Calculated properties

monoclinic ZrO2 (P21/c), (010) surface, 10.4 Å film
functional: HSE06@PBE
electron affinity (EA): 1.31 eV
experiment: ZrO2 (phase not stated): electron affinity = 2.4 eV

FeB-type TiSi, (100) face, film thickness 9.8 Å
functional: PET-OMat-S (machine-learned potential)
specific surface energy: 2.28 J/m^2

Fe6Co5Ni (Pmmm)
functional: DFT-PBE
a-axis length: 2.855 Å
cell length b: 5.692 Å
c: 8.508 Å

In5Ga3Se5S3 (#1), neutral Ga vacancy (VGa) (site 1 of 3), simulation box of 32 atoms
functional: PBE+D4
calculated widest band gap in the vicinity of the Fermi level: 0.317 eV
calculated E_LUMO − E_HOMO: 0.000 eV

CdCl2 (R-3m), sheet, 4 layers
functional: LAK
calculated minimum direct band gap: 4.563 eV
experiment: bulk CdCl2 (R-3m): band gap = 6.4 eV (single crystal, near-normal-incidence reflectance)

wurtzite CdS (#186), (10-10) face, film thickness 10.7 Å
functional: PBE0@PBE
calculated E_g: 3.09 eV
experiment: bulk CdS (P63mc): band gap = 2.42 eV (bulk)

HfZr3N4 (Pm-3m)
functional: rev-vdW-DF2
N(E) within ~0.4 eV of E_F: 0.312 states/eV per atom

ordered NaBr0.5Cl0.5 (#123), (110) face, film thickness 14.4 Å
functional: PBE0@PBE
electron affinity (EA): 1.26 eV

ordered Ba0.75Sr0.25 (#225), (110) face, film thickness 13.7 Å
functional: PBE+D3(BJ)
vacuum work function: 2.45 eV

Al2PAs (R3m), (11-20) surface, 3.9 Å film
functional: DFT (LDA)
ionisation energy: 6.00 eV

BiSbSn2O7 (Imma)
functional: BLYP
calculated E_g: 2.15 eV

ordered Hf0.5Ti0.5O2 (#5), (100) face, film thickness 9.7 Å
functional: DFT-PBE
calculated E_g: 3.12 eV
experiment: Hf0.5Ti0.5O2 (orthorhombic, Pbcn): optical gap = 3.42 eV (film, as deposited, indirect allowed transition, XPS Hf:Ti 0.48:0.52, optical absorption)

ZrTe2 (#164), neutral interstitial Li (Li_{i}), simulation box of 27 atoms
functional: PBE+D3(BJ)
N(E) within ~0.4 eV of E_F: 0.354 states/eV per atom

LiCo2O4 (#10)
functional: vdW-DF2
remark: doubtful
N(E) within ~0.4 eV of E_F: 0.506 states/eV per atom
spin polarization around the Fermi energy: -62.71 %

bcc Ra, (110) face, film thickness 7.2 Å
functional: DFT-r2SCAN
vacuum work function: 2.25 eV

InB3P2Sb2 (#160), (11-20) face, film thickness 9.3 Å
functional: optB86b-vdW
calculated E_g: 0.38 eV

ordered Sn0.25Ge0.75O (#107)
functional: DFT (LDA)
calculated E_g: 1.04 eV

TiPtSi (#216), (110) face, film thickness 8.3 Å
functional: revPBE
remark: doubtful: it includes the strain energy of another functional's geometry
specific surface energy: 1.94 J/m^2

MoS2, P-on-S substitution (PS) in a sheet, 12.5% P doping
functional: DFT-PBEsol
separation of the outermost nuclei along the surface normal: 3.131 Å
⟨d⟩ from the doped site to its 3 NNs: 2.412 Å
relative change in area per atom: 1.243 %

NbZrTiN3 (#42)
functional: DFT-PBEsol
N(E) within ~0.4 eV of E_F: 0.422 states/eV per atom

Na3BiO4 (#121), (100) face, film thickness 7.9 Å
functional: DFT (LDA)
calculated minimum direct band gap: 0.684 eV
experiment: bulk Na3BiO4 (monoclinic, P2/c): band gap = 2.61 eV (powder)

GaTe, neutral Ga on the Te site (GaTe) in a sheet, Ga-rich limit, 36-atom supercell
functional: DFT-PBEsol
E_form: 1.57 eV

Nb4Co4SnPb3 (#215)
functional: rSCAN
remark: doubtful: it includes the strain energy of another functional's geometry
enthalpy of formation: -0.08 eV/atom

Li2RhGa (#216), Au-on-Rh substitution (AuRh), site fraction 1/8
functional: DFT-r2SCAN
remark: doubtful
substitution energy E_sub: -0.04 eV

C15 SrIr2, Au-on-Ir substitution (AuIr), site fraction 1/16
functional: DFT-r2SCAN
remark: doubtful
N(E) within ~0.4 eV of E_F: 0.787 states/eV per atom

ε-TaN (#189), (10-10) face, film thickness 11.9 Å
functional: DFT (LDA)
vacuum work function: 4.61 eV
experiment: TaN (phase not stated): work function = 4.3 eV (film, approximate, gate metal)

ScAlN2 (R-3m)
functional: DFT-HSE06
calculated E_g: 1.92 eV

HfTi2SnO8 (#156)
functional: DFT-PBEsol
atomic volume: 26.8 Å³/atom

Zr3Ga2 (P4/mbm), (100) surface, 7.3 Å film
functional: DFT-PBE
remark: doubtful: it includes the strain energy of another functional's geometry
specific surface energy: 2.06 J/m^2

TaInSe2 (#187), (11-20) face, film thickness 6.8 Å
functional: DFT-PBEsol
remark: doubtful
N(E) within ~0.2 eV of E_F: 0.383 states/eV per atom

InGa5Se4S2 (Cm), sheet, 2 layers
functional: DFT (LDA)
CBM effective mass: 0.15 m0

ordered MoS0.25Se1.75 (#156), As-on-Se substitution (AsSe) (site 3 of 7), site fraction 1/21
functional: PBE+D3(BJ)
a-axis length: 3.265 Å
c: 25.01 Å
⟨d⟩ from the doped site to its 3 NNs: 2.532 Å
ΔV_atom/V_atom: -0.846 %